First-principles data

| Formula | Symmetry | System | Functional | Calculated band gap [eV] | observed |
|---|---|---|---|---|---|
| ZrTa$_{2}$WC$_{4}$ | I$\bar{4}$m2 | (100) face, thickness t = 11.2 Å | r²SCAN | 0.0 | - |
| In$_{2}$Al$_{2}$PSb$_{3}$ | Cm | (010) face, thickness t = 6.6 Å | HSE | 0.8 | - |
| CuAsSe2 | - | (100) film, about 8 Å thick (on the ordered crystal's own axes), with Sb for the outermost As | HISS | 1.0 | - |
| IrPtSi | F-43m | (110) surface, 11.9 Å film | r2SCAN+D3(BJ)-ATM | 0.0 | - |
| Pd$_{8}$Te | I4/mmm | - | HSE | 0.0 | - |
| strontium orthostannate | Cmce | - | HSE | 4.6 | optical gap 4.6 eV (roughly, at an unstated temperature, by optical absorption) |
| titanium orthosilicate | P2$_{1}$/c | (010) face, thickness t = 8.8 Å | LDA | 2.1 | - |
| Ba$_{3}$Cu$_{6}$SiGe$_{2}$ | C2/m | - | r2SCAN+SOC | 0.0 | - |
| Lu2CAt2 | P-3m1 | - | HSE06+D3(BJ) | 0.7 | - |
| Ba$_{2}$NiCu | R3m | (11$\bar{2}$0) face, thickness t = 8.6 Å | HSE | 0.0 | - |
| CuZnBi | F$\bar{4}$3m | (110) face, thickness t = 10.9 Å | HSE | 0.0 | - |
| BaSc$_{2}$S$_{3}$ | P$\bar{3}$m1 | (11$\bar{2}$0) face, thickness t = 3.8 Å | optB88-vdW | 0.0 | - |
| CaBiSbO$_{6}$ | P312 | - | GW (G₀W₀@r2SCAN) | 3.8 | - |
| LiI | Fm-3m | (110) surface, 10.5 Å film | GW (G₀W₀@r2SCAN) | 6.2 | bulk LiI (rock salt, Fm-3m): band gap 6.1 eV (mostly low-temperature values) |
| Ba$_{2}$SnTe$_{3}$ | P$\bar{3}$m1 | (11$\bar{2}$0) face, thickness t = 7.1 Å | HSE | 1.0 | - |
| Y2SnC | P63/mmc | (10-10) surface, 12.4 Å film | HSE | 0.0 | - |
| EuZnAl3 | F222 | - | r²SCAN | 0.0 | - |
| SbAlTe3 | P21/m | (010) surface, 4.0 Å film | GGA-PBEsol | 1.7 | - |
| TiW$_{8}$ | I4/mmm | (110) face, thickness t = 13.4 Å | r2SCAN+rVV10 | 0.0 | - |
| CaPd2In7 | I4/mmm | (100) surface, 6.9 Å film | r2SCAN+SOC | 0.0 | - |
| ordered In$_{0.5}$Al$_{0.5}$Se | C2/c | (010) face, thickness t = 12.1 Å | GGA-PBEsol | 0.2 | - |
| AgCuAl$_{4}$ | P3m1 | - | HSE | 0.0 | - |
| Cs$_{3}$RbCd$_{2}$Pb$_{2}$ | Pm | - | GW (G₀W₀@r2SCAN) | 0.8 | - |
| MnAu$_{3}$ | I4/mmm | (100) face, thickness t = 4.0 Å | HSE | 0.0 | - |
| TaAlSi | - | (0001)-oriented slab, thickness ≈ 11 Å, Ge substituted for the outermost Al | HSE | 0.0 | - |
| SrSnS$_{2}$ | P2$_{1}$/m | (010) face, thickness t = 6.2 Å | HSE12s | 1.0 | - |
| NbNi$_{2}$ | I4/mmm | (001) face, thickness t = 15.6 Å | HSEsol | 0.0 | - |
| ScCuSSe | C2/m | (100) face, thickness t = 12.4 Å | HSEsol | 1.7 | - |
| ScAgZn$_{2}$ | Fm$\bar{3}$m | (110) face, thickness t = 9.0 Å | HSE | 0.0 | - |
| Cs4Cl3Br | I4/mmm | (100) surface, 7.0 Å film | PBEsol+D3 | 4.4 | - |
| ordered Cd$_{0.75}$Zn$_{0.25}$S | R3m | - | HSE | 2.2 | - |
| RhCu | I4$_{1}$/amd | (101) face, thickness t = 9.9 Å | HSE12 | 0.0 | - |